DFT results

karrooite (magnesium dititanate) (Cmcm, orthorhombic) was studied in PET-MAD-S 1.6 (machine-learned potential), where its volume equals 11.4 Å³/atom. In the lab, MgTi2O5 (Cmcm) shows a volume of 11.37 Å³/atom (diffraction).
tetragonal BaAl$_2$Se$_4$ (I4/m, tetragonal) (in the unit cell of BaFe$_2$Se$_4$) was studied in MACE-MPA-0 (machine-learned potential), where its lowest optical phonon at the zone centre (negative if imaginary) equals 51.82 cm⁻¹.